First-principles data

When CsVOF4 (space group P21/c) is calculated with r²SCAN+rVV10, the volume is 16.7 Å³ per atom. Measurements on CsVOF4 (Pnma) find a volume of 17.43 Å³/atom (diffraction). We ran r²SCAN+rVV10 on rhombohedral cesium dibromoiodide (space group R3̄m) and found that its volume is 38.4 Å³ per atom.